Computed values

Si₂GeSn in P3m1, uniaxial [112̄0] strain of +1.6%, laterally clamped by LDA -> calculated band gap 0.0 eV
indium(I) bromide (InBr) in Cmcm, ε_[100] = -1%, uniaxial by GW (G0W0@PBE) -> calculated band gap 1.9 eV [lab value: InBr (Cmcm): band gap 2.13 eV (an indirect exciton gap, at 2 K, by wavelength-modulated absorption, on a single crystal)]
Al₃P₂As in P3m1, +0.8% (0001) biaxial strain by revPBE+D3(BJ) -> calculated band gap 1.5 eV
Ca₂SbCl in P3m1 by HSE06@PBE -> calculated band gap 1.9 eV